| formula | space group | case | functional | remark | result | experiment |
|---|---|---|---|---|---|---|
| MgCd₃Zn₂Te₆ | P3m1, #156 | biaxially strained by +1% in the (0001) plane | DFT (PBEsol) | - | lattice strain Δd/d0 of the (0001) planes -0.714 % | - |
| ordered Hf₀.₇₅Zr₀.₂₅O₂ | P1, #1 | biaxially strained by +1% in the (001) plane | PBE0@PBE | - | calculated band gap 6.77 eV | - |
| Zn2SnGeO6 | R3 | - | r2SCAN meta-GGA | - | formation energy -1.71 eV per atom | - |
| rock-salt ScSb | Fm-3m | - | RPBE | - | incompressibility 61 GPa | bulk modulus 58 GPa (powder, synchrotron X-ray diffraction under pressure) |
| zirconium(IV) silicate (ZrSiO₄) | F4̄3m, #216 | - | r2SCAN meta-GGA | - | modulus of rigidity (Hill average) 20.95 GPa; isotropic Young's modulus in the Voigt–Reuss–Hill (VRH) scheme 59.11 GPa | ZrSiO4 (phase not stated): Young's modulus 195 GPa (298 K); ZrSiO4 (zircon, I41/amd): shear modulus 109 GPa (single crystal, 298 K, isotropic average, nonmetamict) |
| SnMgO₂ | - | free-standing 2D crystal, +3% uniaxial strain along the shortest lattice vector | PBE+D3 | doubtful | valence band maximum below the vacuum level 3.52 eV | - |
| Ge3Si7 | Cm | -1.6% uniaxial strain along [010] | RPBE | - | harmonic mean of the directional hole effective masses 0.182 mₑ | - |
| BeCdNCl | P3m1 | - | DFT-LDA | - | calculated band gap 0.50 eV | - |
| ordered Mg₀.₂₅Zn₀.₇₅O | P4̄m2, #115 | - | DFT (PBEsol) | without LO-TO splitting | highest-frequency Γ mode without LO–TO splitting 593 cm-1 | - |
| Ru₃Co₆Ag₅ | P3m1, #156 | - | SevenNet-0 (machine-learned potential) | - | modulus of rigidity (Hill average) 38.41 GPa; isotropic Young's modulus in the Voigt–Reuss–Hill (VRH) scheme 105.8 GPa; elastic constant C11 241.6 GPa; elastic constant C12 147.2 GPa; elastic constant C13 77.32 GPa; elastic constant C33 226.0 GPa | - |
| MgCuZn₄O₆ | P3m1, #156 | biaxially strained by +1.5% in the (0001) plane | DFT (PBE) | - | magnetic moment per atom 0.04 μB per atom | - |
| GeSi₁₃ | R3m, #160 | - | MACE-MPA-0 (machine-learned potential) | - | modulus of rigidity (Hill average) 48.27 GPa; isotropic Young's modulus in the Voigt–Reuss–Hill (VRH) scheme 121.8 GPa; elastic constant C11 161.0 GPa; elastic constant C12 53.37 GPa; elastic constant C13 41.06 GPa; elastic constant C33 172.2 GPa | - |
| hcp osmium | - | - | DFT (PBEsol) | - | elastic constant C13 234.7 GPa; elastic constant C33 894.1 GPa; elastic constant C44 277.1 GPa; νH 0.231; polycrystalline longitudinal sound velocity 5.975 km/s; polycrystalline transverse sound velocity 3.533 km/s | C13 217.8 GPa (single crystal, 300 K), C33 819.9 GPa (single crystal, 300 K), C44 270 GPa (single crystal), Poisson's ratio 0.25 (hcp, 298 K, annealed), longitudinal speed of sound 5750 m/s (polycrystal, 293 K), transverse speed of sound 3340 m/s (hcp) |
| ReSTe | Pm, #6 | - | r2SCAN meta-GGA | doubtful: it includes the strain energy of another functional's geometry | formation energy -0.17 eV per atom | - |
| CdZnAsBr | R3m, #160 | - | PBEsol+D3 | - | formation energy -0.24 eV per atom | - |
| cubic perovskite lead(II) titanate | - | Pmmm initial structure | DFT (PBE) | - | formation energy -2.25 eV per atom | PbTiO3 (P4mm): formation enthalpy -1194 kJ/mol (298 K, Kubaschewski's thermochemical tables) |
| alpha-trizinc divanadate | - | - | PBE+U | - | largest single-site spin moment (m_max) 0.000 μ_B | - |
| BiPd | P6₃/mmc, #194 | - | MACE-MPA-0 (machine-learned potential) | - | mean atomic volume 23.2 Å³/atom | volume 22.04 Å³/atom (diffraction) |
| TaMoC₂ | P4/mmm, #123 | - | r²SCAN+D3(BJ) | - | mean atomic volume 10.6 Å³/atom | - |
| PtPdSe₂S₂ | - | free-standing 2D crystal, +0.5% uniaxial strain along the shortest lattice vector | PW91 | doubtful | valence band maximum below the vacuum level 5.79 eV | - |
| TiNbSe₂Te₂ | Pm, #6 | - | DFT (PBE) | - | mean atomic volume 26.8 Å³/atom | - |
| TaIrO₄ | Cmmm, #65 | - | r2SCAN meta-GGA | - | incompressibility 273 GPa | - |
| Ca₃Mg₃N₄ | P2/m, #10 | - | DFT (PBE) | - | wavenumber of the lowest-lying optical phonon at the Brillouin zone centre (negative if imaginary) 57.89 cm-1 | - |
| WHfSe₂Te₂ | P6̄m2, #187 | - | rev-vdW-DF2 | - | formation energy -0.61 eV per atom | - |